Compound	Space group	Case	Method	Remark	Result	experimental value
(10-10)-oriented hexagonal intermetallic Sc2Pb surface	P63/mmc	thickness t = 8.9 Å	SevenNet-0 (machine-learned potential)	-	specific surface energy 1.1 J m⁻²	-
Sc4Sb4Se8Te3S	-	sheet	GGA-PBEsol	doubtful	ionization potential 4.8 eV	-
2H-WSSe	P63mc	sheet, 1 layer	HSE	doubtful	conduction band minimum below the vacuum level 3.1 eV	-
tetragonal hafnium dioxide (HfO2)	P42/nmc	(100) surface, thickness t = 10.7 Å	r²SCAN	-	ionization potential 6.0 eV	-
rhombohedral Li2Ag2Cl3Br	R3m	-	GGA-PBEsol	-	θ_D from the mean sound velocity 198.5 K	-
Al5InAs5P	Cm	-	GGA-PBE	doubtful	effective mass of electrons 0.10 mₑ	-
4H-carborundum	-	+1.2% biaxial strain in the (0001) plane	GFN1-xTB (tight binding)	-	calculated largest eigenvalue gap in the neighborhood of the Fermi level 2.358 eV; calculated occupied-unoccupied gap 2.358 eV	unstrained SiC (4H polytype, P63mc): band gap = 3.26 eV
rock salt barium monoxide	Fm-3m	La(Ba), 1-in-16 replacement	GGA-PBE	-	a-axis lattice constant 5.540 angstrom; average bond length at the dopant site (6 nearest neighbors) 2.528 angstrom; relative change in mean atomic volume -1.706 %	-
(100)-oriented monoclinic GeSi2N4 surface	P21/m	thickness t = 13.5 Å	HSE	-	calculated direct band gap 2.774 eV	-
tetragonal SrCu2O2 (strontium copper oxide)	I41/amd	N(O), 12.5% N-doped	HSEsol	-	calculated largest eigenvalue gap in the neighborhood of the Fermi level 1.633 eV; calculated occupied-unoccupied gap 1.066 eV; net spin magnetic moment per cell 1 Bohr magnetons; highest spin moment of any atom 0.397 Bohr magnetons	undoped SrCu2O2 (I41/amd): band gap = 3.3 eV (298 K)
trigonal PbGe (lead germanide)	P3m1	(11-20) surface, thickness t = 3.9 Å	PET-OMAD-S (machine-learned potential)	-	specific surface energy 0.5 J m⁻²	-
fergusonite YNbO4	C2/c	(110) surface, 9.6 Å film	MACE-MPA-0 (machine-learned potential)	-	specific surface energy 1.1 J m⁻²	-